Computed values

Compound & Space group & Theory & Result & observed \\
\hline
orthorhombic YOF & Fddd & HSE & calculated minimum direct band gap 6.77 eV; calculated fundamental gap including spin–orbit effects 6.65 eV & YOF (R-3m): band gap 7.2 eV (powder) \\
cubic AlPdBa & P2_13 & r²SCAN & Im ε_inter at ħω = 0.5 eV 36; Im ε_inter at ħω = 0.75 eV 18; Im ε_inter at ħω = 1 eV 13; Im ε_inter at ħω = 1.25 eV 17; Im ε_inter at ħω = 1.5 eV 16; Im ε_inter at ħω = 2 eV 19 & - \\